[r²SCAN+SOC] Ni3In2Bi2(001) (C2/m, No. 12), 5.2 Å thin film: WF = 4.22 eV
[HSEsol] HgZnSSe(11-20) (P3m1, No. 156), 4.0 Å thin film: calculated direct band gap = 3.059 eV
[DFT-PBE] Ni3Sn(100) (Pmmn, No. 59), 4.3 Å thin film: mean nearest-neighbor separation = 2.524 Å, separation of the film's two opposite outermost atomic planes = 2.632 Å, minimum distance between any two atoms = 2.470 Å
[DFT-r2SCAN] Sc16Al15Au (Fm-3m, No. 225): cell length a = 13.50 Å
[DFT-PBE] FeBC(10-10) (P63mc, No. 186), 7.1 Å thin film (remark: doubtful: the cells may differ in a second way, such as a distortion that only some of them made, so their differences needn't come from the stated change): magnetization M = 0.84 μ_B/atom
[mBJ] Cd4S2SeTe (Pm): average electron effective mass = 0.21 m₀
[DFT-PBE] TiMoN2 (P-3m1, No. 164) (remark: doubtful: it includes the strain energy of another functional's geometry): E_f = -0.97 eV/atom
[DFT-PBE] face-centered cubic Au(110), 13.2 Å thin film: mean nearest-neighbor separation = 2.870 Å, separation of the film's two opposite outermost atomic planes = 11.53 Å, minimum distance between any two atoms = 2.842 Å
[GFN1-xTB (tight binding)] diamond-cubic Ge (Fd-3m), neutral Ge interstitial, 32-atom cell: N(E) within ~0.4 eV of E_F = 0.229 states/eV per atom
[PBE+D3(BJ)] rhombohedral Bi2Se3 (R-3m), sheet, 3 layers (remark: doubtful): directional harmonic mean hole mass ⟨1/m_h*⟩⁻¹ = 1.867 m₀
[DFT (LDA)] Li5TaO5 (C2/m, No. 12), F(O) defect (site 2 of 3), 10% F-doped (remark: doubtful): net μ_spin per cell = 0.242 Bohr magnetons, largest local magnetic moment (spin contribution) = 0.087 Bohr magnetons
[DFT-PBE] MgZn3O4(010) (Amm2, No. 38), 7.9 Å thin film: mean nearest-neighbor separation = 1.904 Å, separation of the film's two opposite outermost atomic planes = 6.961 Å, minimum distance between any two atoms = 1.855 Å
[SevenNet-l3i5 (machine-learned potential)] Tl4GeSnF12 (P-3m1), neutral Cu interstitial, 36-atom cell, from the pure elements: defect formation energy = 1.80 eV
[HSE06@PBE] RbTlO(100) (P4/nmm, No. 129), 5.1 Å thin film: E_vac − E_CBM = 2.33 eV
[DFT (LDA)] β-Ga2O3 (C2/m, No. 12): volume = 10.3 Å3/atom; vs experimental value: volume 10.44 Å³/atom (273 K, diffraction)
[DFT-PBE] La2SSe2(11-20) (P-6m2, No. 187), 4.6 Å thin film: mean nearest-neighbor separation = 2.820 Å, separation of the film's two opposite outermost atomic planes = 3.463 Å, minimum distance between any two atoms = 2.675 Å
[DFT (LDA)] Sc2Ge2S5 (P-3m1, No. 164): directional harmonic mean hole mass ⟨1/m_h*⟩⁻¹ = 0.548 m₀
[DFT (LDA)] rock-salt SnSe(001) (Fm-3m, No. 225), 17.8 Å thin film: surface energy per unit area = 0.30 J/m²
[DFT-PBE] Ag, (0001)-oriented film, thickness: approx. 14 Å: N(E) within ~0.2 eV of E_F = 0.304 states/eV per atom
[DFT (LDA)] FeCoNi (P3m1): magnetization M = 1.50 μ_B/atom; vs experimental value: Fe0.3333Co0.3333Ni0.3333 (alloy, Fm-3m): saturation moment per atom 1.7 μB (5 K, SQUID magnetometry)
[RPBE] SrZn2Ag(110) (P4/mmm, No. 123), 7.3 Å thin film: N(E) within ~0.2 eV of E_F = 0.575 states/eV per atom
[MACE-MPA-0 (machine-learned potential)] HfTi2N3(10-10) (P-3m1, No. 164), 5.3 Å thin film: surface energy per unit area = 2.60 J/m²
[DFT-PBE] Ga2AlN3 (P63mc), neutral Ga vacancy (site 2 of 2), 48-atom cell: avg. 1NN radial relaxation around the defect (+ outward, − inward) = 0.182 Å, largest host-atom relaxation distance = 0.227 Å
[DFT-PBEsol] Ge3C (R3m), (11-20) surface, 7.3 Å film: WF = 4.29 eV
[DFT-PBEsol] MgZnO2(11-20) (R3m, No. 160), 6.5 Å thin film: surface energy per unit area = 1.23 J/m²
[DFT-PBE] NiGa2S4, neutral V(Ga) defect in a sheet, cell size N_atoms = 28: net μ_spin per cell = 5 Bohr magnetons, largest local magnetic moment (spin contribution) = 1.009 Bohr magnetons
[revPBE] Sn2SiGeO8 (Immm, No. 71): average electron effective mass = 0.24 m₀
[DFT-PBE] HfTaTe4, two-dimensional structure: WF = 4.45 eV
[revPBE] InGa2P3(010) (Imm2, No. 44), 5.9 Å thin film: VBM depth below vacuum = 5.29 eV
[PET-MAD-S 1.6 (machine-learned potential)] ScInAlN3 (P3m1, No. 156): arithmetic mean of the Voigt and Reuss shear moduli = 134.4 GPa, Young's modulus (Voigt–Reuss–Hill average) = 334.4 GPa, C11 = 418.7 GPa, C12 = 139.5 GPa, C13 = 94.74 GPa, C33 = 462.0 GPa
[DFT-PBEsol] HfTaNb2N4 (Pmm2, No. 25), neutral V(Hf) defect, vs. pure elements, 32 atoms/cell (remark: doubtful: it includes the strain energy of another functional's geometry): defect formation energy = 2.77 eV
[DFT-r2SCAN] TiWC2 (R-3m, No. 166): cell length a = 3.058 Å, unit-cell edge length c = 15.09 Å